First-principles data

AlAgP2Se3S3 (P-3) by HSE06+D3 (remark: relaxed again to a c axis 14% shorter than its try's) -> highest Γ-point phonon frequency without LO–TO splitting (HSE06) 567 cm⁻¹, HSE06-calculated ratio of the strongest infrared line's strength to the summed strength of all lines 25 %, integrated molar absorption coefficient of the strongest IR line at the HSE06 level 741 km/mol per formula unit, ΣI_IR/V (all modes, HSE06) 14.10 km/mol per Å³
BaLaSbSe (R3m) by HSE -> highest Γ-point phonon frequency without LO–TO splitting (HSE06) 142 cm⁻¹, integrated molar absorption coefficient of the strongest IR line at the HSE06 level 450 km/mol per formula unit, ΣI_IR/V (all modes, HSE06) 8.37 km/mol per Å³, HSE06-calculated ratio of the strongest infrared line's strength to the summed strength of all lines 37 %
LaBa2As2Cl (P-3m1) by HSE -> highest Γ-point phonon frequency without LO–TO splitting (HSE06) 176 cm⁻¹, integrated molar absorption coefficient of the strongest IR line at the HSE06 level 1140 km/mol per formula unit, ΣI_IR/V (all modes, HSE06) 9.16 km/mol per Å³, HSE06-calculated ratio of the strongest infrared line's strength to the summed strength of all lines 61 %, HSE06 frequency of the most intense IR mode 120 cm⁻¹
CSe2 (Cmce) by HSE06+D3 -> highest Γ-point phonon frequency without LO–TO splitting (HSE06) 1325 cm⁻¹, HSE06-calculated ratio of the strongest infrared line's strength to the summed strength of all lines 72 %, integrated molar absorption coefficient of the strongest IR line at the HSE06 level 1144 km/mol per formula unit, ΣI_IR/V (all modes, HSE06) 19.17 km/mol per Å³, HSE06 frequency of the most intense IR mode 1283 cm⁻¹
LuScO3 (R-3) by HSE06+D3 -> highest Γ-point phonon frequency without LO–TO splitting (HSE06) 654 cm⁻¹, HSE06-calculated ratio of the strongest infrared line's strength to the summed strength of all lines 35 %, integrated molar absorption coefficient of the strongest IR line at the HSE06 level 1655 km/mol per formula unit, ΣI_IR/V (all modes, HSE06) 76.60 km/mol per Å³
RuRb4F6 (R-3c) by HSE -> highest Γ-point phonon frequency without LO–TO splitting (HSE06) 408 cm⁻¹, integrated molar absorption coefficient of the strongest IR line at the HSE06 level 524 km/mol per formula unit, ΣI_IR/V (all modes, HSE06) 7.17 km/mol per Å³, HSE06-calculated ratio of the strongest infrared line's strength to the summed strength of all lines 34 %, HSE06 frequency of the most intense IR mode 356 cm⁻¹
CaC2 (I4/mmm) by HSE -> highest Γ-point phonon frequency without LO–TO splitting (HSE06) 1945 cm⁻¹, integrated molar absorption coefficient of the strongest IR line at the HSE06 level 691 km/mol per formula unit, ΣI_IR/V (all modes, HSE06) 20.00 km/mol per Å³, HSE06-calculated ratio of the strongest infrared line's strength to the summed strength of all lines 72 %, HSE06 frequency of the most intense IR mode 225 cm⁻¹; vs experiment: highest zone-centre phonon = 1864 cm⁻¹ (powder, Raman at room temperature)
MgKBr3 (Pnma) by HSE -> highest Γ-point phonon frequency without LO–TO splitting (HSE06) 245 cm⁻¹, Raman scattering efficiency of the strongest peak above 50 cm⁻¹ (HSE06) 10.7 10⁻⁹ per cm and steradian, HSE06 differential Raman cross section per unit volume summed over all non-LO lines above 50 cm⁻¹ 18.5 10⁻⁹ per cm and steradian, area of the most intense Raman band as a percentage of the total spectral area (HSE06) 58 %, position of the strongest Raman peak (HSE06) 51 cm⁻¹
delafossite ScCuO2 (R-3m) by HSE -> highest Γ-point phonon frequency without LO–TO splitting (HSE06) 701 cm⁻¹, integrated molar absorption coefficient of the strongest IR line at the HSE06 level 2004 km/mol per formula unit, ΣI_IR/V (all modes, HSE06) 55.99 km/mol per Å³, HSE06-calculated ratio of the strongest infrared line's strength to the summed strength of all lines 70 %, HSE06 frequency of the most intense IR mode 352 cm⁻¹
SbN (P63mc) by HSE06+D3 (remark: relaxed again to a c axis 9% shorter than its try's) -> highest Γ-point phonon frequency without LO–TO splitting (HSE06) 547 cm⁻¹
BaLa2Se4 (I-42d) by HSE -> highest Γ-point phonon frequency without LO–TO splitting (HSE06) 171 cm⁻¹, integrated molar absorption coefficient of the strongest IR line at the HSE06 level 408 km/mol per formula unit, ΣI_IR/V (all modes, HSE06) 9.87 km/mol per Å³, HSE06-calculated ratio of the strongest infrared line's strength to the summed strength of all lines 21 %
NiAs-type FeN (P63/mmc) by HSE (remark: relaxed again to a volume 9% larger than its try's) -> highest Γ-point phonon frequency without LO–TO splitting (HSE06) 609 cm⁻¹
SbCl2F (Pnma) by HSE06+D3 -> highest Γ-point phonon frequency without LO–TO splitting (HSE06) 580 cm⁻¹, HSE06-calculated ratio of the strongest infrared line's strength to the summed strength of all lines 20 %, integrated molar absorption coefficient of the strongest IR line at the HSE06 level 202 km/mol per formula unit, ΣI_IR/V (all modes, HSE06) 10.55 km/mol per Å³